Computed values

Crystal, Symmetry, System, Functional, Volume [Å³/atom], experiment
rhombohedral InSiP, R3m, -, DFT-r2SCAN, 24, -
triclinic TaNbW2BC, P1, -, DFT-r2SCAN, 13, -
tetragonal GeSi5, I-4m2, at 1 GPa, DFT (LDA), 20, -
titanium(IV) oxide(B), -, -0.5% uniaxial strain along [010], PET-MAD-S 1.6 (machine-learned potential), 12, unstrained TiO2 (P42/mnm): volume 10.39 Å³/atom (diffraction)
hexagonal RbIn2TlSe4, P-6m2, -, DFT-PBEsol, 27, -
MgBe7S5Se3, P3m1, -, DFT-PBEsol, 16, -
tetragonal MgInBr2Cl, P4/mmm, +3% uniaxial strain along [110], DFT-r2SCAN, 28, -
BAl2P2As, I-4m2, -, DFT-PBEsol, 18, -
orthorhombic ordered Cd0.5Mg0.5S, Pmn2_1, +1.2% uniaxial strain along [001], r²SCAN+D3(BJ)-ATM, 24, -
cubic manganese aluminum (MnAl), Pm-3m, -1% biaxial strain in the (111) plane, SevenNet-l3i5 (machine-learned potential), 13, -
rhombohedral Ca2ScNbO6, R-3, -, vdW-DF3-opt2, 12, -
orthorhombic ordered W0.75Mo0.25Ta2, Immm, -, DFT-PBEsol, 17, -
hexagonal zirconium disilicide (ZrSi2), P6/mmm, -, DFT-r2SCAN, 17, ZrSi2 (Cmcm): volume 16.79 Å³/atom (diffraction)
Y2Sc2Se3S, Pm, -, DFT-PBEsol, 21, -
V2MoTe6, C2/m, -0.75% uniaxial strain along [010], rVV10, 26, -
Mg2HgZnTe4, Pmm2, -, DFT-r2SCAN, 33, -